We ran DFT-r2SCAN on TaS4 (P4/mcc) and found that its calculated density is 5.469 g/cm^3, its nearest-neighbor distance averaged over all atoms is 2.248 Å, its lattice parameter a is 5.529 Å, its length of lattice vector c is 6.142 Å and its S-site bond length averaged over the 5 nearest neighbours is 2.618 Å. When an isolated sheet of In4Ga2Se5S (in-plane εxx = εyy = -0.75%) is calculated with PBE+D3 (remark: doubtful), the electron affinity is 3.88 eV. When GaInN2 (R-3m) is calculated with PET-OMat-S (machine-learned potential), the softest optical mode frequency at q = 0 (negative if unstable) is 117.9 cm-1. When MgZnSeTe (Pmm2) is calculated with PBEsol+U, the cell volume per atom is 27.1 Å3/atom. We ran PBE+D3(BJ) on WSe3 (tungsten triselenide) (P-421m) (+0.8% (001) biaxial strain) and found that its calculated band gap is 0.15 eV. When defect chalcopyrite cadmium indium telluride is calculated with AM05, the cell volume per atom is 35.0 Å3/atom. Measurements on it find a volume of 34.10 Å³/atom (diffraction). We ran DFT-PBE on Pd3In3Sn2 (R3m) (under an applied pressure of 6 GPa) and found that its density of states within about 0.2 eV of the Fermi energy is 0.400 states/eV per atom. We ran PBE+D3(BJ) on Se (selenium) (Pm-3m) and found that its calculated density is 6.032 g/cm^3, its nearest-neighbor distance averaged over all atoms is 2.791 Å, its lattice parameter a is 2.791 Å and its minimum nearest-neighbour distance for Se is 2.791 Å. As measured, Se (grey, P3121) has a density of 4810 kg/m³. When Hg6PAs3 (R-3m) (on the lattice of Cd6PAs3) is calculated with DFT-PBEsol, the nearest-neighbor distance averaged over all atoms is 2.660 Å and the Hg-site bond length averaged over the 4 nearest neighbours is 2.719 Å. When Fe2AgCo (Cmmm) (on the lattice of Fe2RhCo) is calculated with DFT-PBE, the net magnetization is 1.75 μB per atom. When CsCl-type MnRh is calculated with MACE-MPA-0 (machine-learned potential), the Hill-averaged shear modulus GH is 77.64 GPa, the Young's modulus (Voigt–Reuss–Hill average) is 205.3 GPa, the c11 is 258.4 GPa, the c12 is 158.9 GPa and the c44 is 104.7 GPa. We ran GW (G0W0@PBE) on SnO2 (tin dioxide) (P3121) (under an applied pressure of 5 GPa) and found that its calculated lowest direct bandgap is 2.507 eV. In experiments on SnO2 (P42/mnm) at ambient pressure, the band gap is 3.5 eV (approximate). When K2SrH2Br2 (P4/mmm) (under an applied pressure of 4 GPa) is calculated with HSE06@PBE, the calculated lowest direct bandgap is 3.890 eV. We ran DFT-PBE on GaBP2 (P3m1) (uniaxial [0001] strain of -2%) (remark: without LO-TO splitting) and found that its highest optical phonon frequency at Γ is 720 cm-1. We ran DFT-PBEsol on wurtzite boron nitride and found that its Hill-averaged shear modulus GH is 388.9 GPa, its Young's modulus (Voigt–Reuss–Hill average) is 873.1 GPa, its c11 is 948.7 GPa, its c12 is 139.5 GPa and its c13 is 61.73 GPa. Experimentally, BN (cubic, F-43m) has a shear modulus of 405 GPa (polycrystal, 298 K, binderless sintered, grain size 2-12 um). Experimentally, BN (α, P63/mmc) has a Young's modulus of 33.73 GPa (ceramic, 298 K, hot-pressed, perpendicular to pressing direction). We ran PBE+U on LiNiRuO4 (P21) and found that its cell volume per atom is 10.8 Å3/atom. When LiNiBO3 (lithium nickel borate) (Cc) is calculated with PBE+U, the lattice parameter a is 5.270 Å, the b is 8.763 Å, the length of lattice vector c is 9.979 Å and the angle between the a and c axes of the conventional cell is 91.70 deg. We ran DFT-PBEsol on Ga2Al2SiO8 (Cm) (+1.5% (001) biaxial strain) and found that its calculated lowest direct bandgap is 3.167 eV. When cubic perovskite SrNbO3 (Pm-3m) is calculated with DFT (LDA), the density of states within about 0.4 eV of the Fermi energy is 0.231 states/eV per atom. We ran MACE-MPA-0 (machine-learned potential) on La2ScAlO6 (Fm-3m) and found that its cell volume per atom is 12.1 Å3/atom. When Ni3In2Bi2 (C2/m) (+4.5% (100) biaxial strain) is calculated with DFT-r2SCAN, the density of states within about 0.2 eV of the Fermi energy is 0.567 states/eV per atom, the E_strain is 24.04 meV/atom and the average in-plane normal stress (+ tensile, − compressive) is 3.829 GPa. When L12 MnNi3 (Pm-3m) is calculated with DFT (LDA), the density of states within about 0.2 eV of the Fermi energy is 1.012 states/eV per atom, the spin polarisation of the electronic states near the Fermi level is -7.42 % and the largest local magnetic moment (spin contribution) is 3.429 Bohr magnetons. Experiment gives MnNi3 (Pm-3m) an ordered moment of 3.2 μB (for Mn, ordered alloy). When HfSn2TiO8 (C2/m) is calculated with DFT-PBEsol, the calculated density is 6.945 g/cm^3, the nearest-neighbor distance averaged over all atoms is 2.004 Å, the lattice parameter a is 9.486 Å, the b is 6.262 Å, the length of lattice vector c is 4.764 Å and the angle between the a and c axes of the conventional cell is 90.28 deg. When SnGeSi6O16 (C2) (-1% (010) biaxial strain) is calculated with DFT-PBE, the electron effective mass m* is 0.76 m₀.